First-principles data

| crystal | symmetry | system | observed | theory | remark | result |
|---|---|---|---|---|---|---|
| Pt$_8$Ta | I4/mmm, No. 139 | (110) facet, 5.9-Å-thick slab | - | HSE06 | - | vacuum work function 5.47 eV |
| Co$_3$NiPt$_4$Se$_{16}$ | P1, No. 1 | - | - | SOGGA | doubtful: it includes the strain energy of another functional's geometry | E$_f$ -0.37 eV/atom |
| ordered In$_{0.4}$Ga$_{0.6}$P$_{0.2}$As$_{0.8}$ | Imm2, No. 44 | (100) facet, 8.2-Å-thick slab | - | HSE06 | - | ⟨d$_{NN}$⟩ 2.446 Å; film thickness measured between the outermost atomic centers 6.665 Å; shortest nearest-neighbor distance 2.339 Å |
| Cu$_3$Ge$_5$K$_2$O$_{14}$ | P$\bar{1}$, No. 2 | In incorporated on the Ge sublattice (InGe) (site 3 of 3), on 1 of 5 sublattice sites | - | r2SCAN+rVV10 | doubtful | substitution energy E$_{sub}$ 1.95 eV |
| Ge$_2$SiTi$_3$Zr$_3$ | P$\bar{6}$2m, No. 189 | (10$\bar{1}$0) facet, 18.2-Å-thick slab | - | PET-OMat-S (machine-learned potential) | - | specific surface energy 1.93 J m-2 |
| ordered Sn$_{0.5}$Ge$_{2.5}$C | P1, No. 1 | neutral Ge on the C site (GeC) (next to 4 Ge), 32-atom simulation cell, with respect to the elemental phases | - | optB88-vdW | doubtful: it includes the strain energy of another functional's geometry | E$_{form}$ -0.72 eV |
| AlOY$_3$ | Pm$\bar{3}$m, No. 221 | neutral missing O atom (VO), 40-atom simulation cell, with respect to the elemental phases | - | PBEsol | - | E$_{form}$ 6.78 eV |
| NbN | I41md | (110) surface, 4.1 Å film | bulk NbN (Fm-3m): band gap = 0 eV (a metal, no gap) | HSE06 | - | theoretical bandgap energy 0.00 eV |
| NbSiTi | P31m, No. 157 | Mg incorporated on the Ti sublattice (MgTi), on 1 of 9 sublattice sites | - | r2SCAN | - | substitution energy E$_{sub}$ 0.91 eV |
| AsGe$_5$Pt$_9$ | P2$_1$/m, No. 11 | middle pair | - | PBEsol | doubtful | pair binding energy (negative = bound) 0.048 eV |
| ordered HfSe$_{1.5}$Te$_{0.5}$ | P2/m, No. 10 | neutral missing Se atom (VSe) (site 3 of 3), 24-atom simulation cell, with respect to the elemental phases | - | MACE-MPA-0+D3(BJ) (machine-learned potential) | - | E$_{form}$ 3.46 eV |
| HgMg$_2$O$_3$ | C2/m, No. 12 | - | - | MACE-MPA-0+D3(BJ) (machine-learned potential) | - | mean atomic volume 11.2 Å^3/atom |
| GaMgPd$_2$ | Fm$\bar{3}$m, No. 225 | - | - | PBEsol | - | mean atomic volume 14.7 Å^3/atom |
| MgHgGa2Al2S6Se2 | P1 | - | - | r2SCAN | - | E$_f$ -1.00 eV/atom |
| LiRhSnZr | F$\bar{4}$3m, No. 216 | (110) facet, 9.0-Å-thick slab | - | r2SCAN | - | ⟨d$_{NN}$⟩ 2.641 Å; film thickness measured between the outermost atomic centers 9.630 Å; shortest nearest-neighbor distance 2.580 Å |
| CdCl2 | R-3m | sheet, 5 layers | bulk CdCl2 (R-3m): band gap = 6.4 eV (single crystal, near-normal-incidence reflectance) | r2SCAN+D3(BJ) | - | theoretical minimum vertical band gap 4.297 eV |